Simulation summary

GW (G0W0@PBE) run on ordered RuGe0.25Si0.75 (R3) finished: computed E_gap = 0.38 eV
LDA run on CoNi2Si6 (I4/mmm), +0.5% biaxial strain in the (110) plane finished: computed E_gap = 0.00 eV
TASK run on PbSrSn2O6 (Fm-3m) finished: computed E_gap = 3.02 eV
PBE run on RhSi (P21/c), -3.6% uniaxial strain along [001] finished: computed E_gap = 0.00 eV
PW91 run on ordered Zr0.5Hf0.5Si (Pmc21) finished: computed E_gap = 0.00 eV
rVV10 run on CdPbSe2 (P4mm), pressure: 4 GPa finished: computed E_gap = 0.00 eV
PBE+D3 run on AlSbO4 (P3121), +3% biaxial strain in the (0001) plane, other dimensions held finished: computed E_gap = 2.34 eV
HSE06 run on HfMgO8Ta2 (P2), at the lattice parameters of MgTiTa2O8 finished: computed E_gap = 5.58 eV
HSE06@PBE run on Cs4S4Sn (P-43m), biaxially strained by +3.6% in the (001) plane finished: computed E_gap = 3.33 eV
r²SCAN run on BaSrTi2O6 (P4/mmm) finished: computed E_gap = 2.22 eV; vs experiment: Ba0.5Sr0.5TiO3 (alloy, Pm-3m): optical gap 3.05 eV (film, spin-coated at 5500 rpm on Si(100), annealed 850 C, reflectance Tauc plot)
optB86b-vdW run on HfSe4Sn, two-dimensional (2D) nanosheet finished: computed E_gap = 0.00 eV
HSE06@PBE run on MgTe (Fm-3m), under uniaxial strain of -2% in the [111] direction finished: computed E_gap = 0.93 eV; vs experiment: unstrained MgTe (F-43m): band gap 3.6 eV
r2SCAN+D3(BJ)-ATM run on CaO6SrTi2 (I-42m) finished: computed E_gap = 2.61 eV
r²SCAN run on C2Nb3W (Cm), under uniaxial strain of -0.5% in the [001] direction finished: computed E_gap = 0.00 eV
PBEsol run on Ca2RuH6 (Fm-3m) finished: computed E_gap = 2.37 eV
PBE run on Bi2O2S (I4/mmm) finished: computed E_gap = 0.81 eV
LDA run on FeS4Sb (Cm), shear strain of +2.25% between the [010] and [001] directions finished: computed E_gap = 0.00 eV
PBEsol run on delta-MoN (P63mc), under uniaxial strain of -1% in the [1-100] direction finished: computed E_gap = 0.00 eV; vs experiment: unstrained MoN (P63mc): band gap 0 eV (a metal, no gap)
HSE06 run on YGe2SbTe5 (P3m1) finished: computed E_gap = 0.76 eV
SCAN run on Hg2PbP2 (P-4m2) finished: computed E_gap = 0.00 eV
HSE06@PBE run on SnSi4C5 (P3m1), +1.5% biaxial strain in the (0001) plane, other dimensions held finished: computed E_gap = 1.86 eV
AM05 run on Cl12Cs4LiNaSb2 (I4/mmm), under uniaxial strain of -1% in the [001] direction finished: computed E_gap = 0.97 eV
r2SCAN0 run on AsKMg (P4/nmm), at the lattice parameters of KMgSb finished: computed E_gap = 2.36 eV
PBE run on CoFeNi (P3m1), under uniaxial strain of +1.5% in the [0001] direction finished: computed E_gap = 0.00 eV
GLLB-SC run on O5Ta2 (Cmmm), biaxially strained by -3.6% in the (001) plane finished: computed E_gap = 4.55 eV; vs experiment: unstrained O5Ta2 (phase not stated): band gap 3.9 eV
rev-vdW-DF2 run on ordered Sn0.125Ge0.25Si0.625 (P3m1) finished: computed E_gap = 0.00 eV
r2SCAN+rVV10 run on AlInTe3 (P63/mmc) finished: computed E_gap = 0.00 eV
GW (G0W0@PBE) run on N3PSn (Amm2) finished: computed E_gap = 2.47 eV
PBE+D3(BJ) run on ordered Sn0.75Ge0.25O2 (Immm), under uniaxial strain of +0.75% in the [010] direction finished: computed E_gap = 0.61 eV
LDA run on CNZr2 (P4/mmm), [001] axis strained by +3%, remaining dimensions unchanged finished: computed E_gap = 0.00 eV
PBEsol run on ordered Hf0.5Zr0.5Se2, two-dimensional (2D) nanosheet finished: computed E_gap = 0.33 eV
HSE06@PBE run on Y2MgZrO6 (P21/c) finished: computed E_gap = 5.94 eV